Simulation summary

- Mg4Ag3Ga (P4/mmm): DFT-PBEsol volume 17.9 A^3/atom
- Zr3Cu3SiGe2 (P-62m): DFT-r2SCAN volume 16.0 A^3/atom
- KLiSe (P4/nmm), under 4.5 GPa: SCAN volume 21.4 A^3/atom; vs experiment: KLiSe (P4/nmm) at ambient pressure: volume 24.62 Å³/atom (diffraction)
- Ca6MgCd3In2 (I4mm): HSE03 volume 29.2 A^3/atom
- Mg4LaGa3 (P4/mmm): PET-MAD-S 1.6 (machine-learned potential) volume 22.5 A^3/atom
- LaSc2Ga3 (P4/mmm), +1.6% biaxial strain in the (001) plane: rev-vdW-DF2 volume 21.2 A^3/atom
- GaAl4As3N2 (R3m): PET-OMAD-S (machine-learned potential) volume 17.6 A^3/atom
- silver gallium selenide (P-4m2): DFT-PBEsol volume 24.3 A^3/atom; vs experiment: AgGaSe2 (I-42d): volume 24.26 Å³/atom (diffraction)
- TiCu3 (Fm-3m): DFT-HSE06 volume 12.9 A^3/atom
- Sc2N (P63mc), under biaxial strain of +3.6% in the (11-20) plane: DFT-r2SCAN volume 17.0 A^3/atom
- Cu3Zn (P-6m2): HSE12s volume 12.7 A^3/atom
- Hf2Al (I4/mmm): revTPSS volume 19.7 A^3/atom
- Mg5S4Se (C2/m): PET-OMat-S (machine-learned potential) volume 18.4 A^3/atom
- Y3Au2In (P4/mmm): vdW-DF-cx volume 23.5 A^3/atom
- Li2BaSrSb2 (P-3m1): DFT-PBEsol volume 28.8 A^3/atom
- Mg2Cd2STe3 (Pmm2): r2SCAN+D4+SOC volume 31.2 A^3/atom
- CaBi2ZrO6 (R3), under 4.5 GPa: DFT (LDA) volume 13.9 A^3/atom
- gallium oxide (R-3), under 6 GPa: DFT (LDA) volume 9.7 A^3/atom; vs experiment: Ga2O3 (C2/m) at ambient pressure: volume 10.44 Å³/atom (273 K, diffraction)
- ZrW2Si2 (P4/mbm): DFT-PBEsol volume 15.5 A^3/atom
- KLi2PO3S (Cm): SevenNet-l3i5 (machine-learned potential) volume 14.7 A^3/atom
- CuGeTe (Pmn21): r2SCAN+SOC volume 21.2 A^3/atom
- La2Ga2AlAs5 (I-4m2): HISS volume 28.6 A^3/atom
- ordered Ba0.25Sr0.75S (Cmmm): DFT-HSE06 volume 28.9 A^3/atom
- SrNiRuSiGe (C2221): vdW-DF3-opt2 volume 17.7 A^3/atom
- AlB2-type titanium diboride (P6/mmm), uniaxial strain ε = -1.5% along [11-20]: CHGNet 0.3.0 (machine-learned potential) volume 8.5 A^3/atom; vs experiment: unstrained TiB2 (P6/mmm): volume 8.55 Å³/atom (diffraction)
- LaYC4 (Cmmm): HISS+SOC volume 15.5 A^3/atom
- VZr3Ti2N6 (P-3m1): DFT-r2SCAN volume 10.6 A^3/atom
- Ge2N2O (Cmc21), +2% uniaxial strain along [010]: MACE-MPA-0 (machine-learned potential) volume 14.3 A^3/atom; vs experiment: unstrained Ge2N2O (Cmc21): volume 13.68 Å³/atom (diffraction)
- HfGeSe (P4/nmm): DFT-PBEsol volume 18.3 A^3/atom; vs experiment: volume 18.61 Å³/atom (diffraction)
- rhombohedral BaTiO3 (R3m), at 16 GPa: DFT-PBEsol volume 11.6 A^3/atom; vs experiment: BaTiO3 (R3m) at ambient pressure: volume 12.84 Å³/atom (diffraction)
- BaCuInSn2 (Imm2): GAM volume 28.7 A^3/atom
- NbAu2 (P6/mmm), under 8 GPa: DFT (LDA) volume 16.0 A^3/atom; vs experiment: NbAu2 (P6/mmm) at ambient pressure: volume 16.69 Å³/atom (diffraction)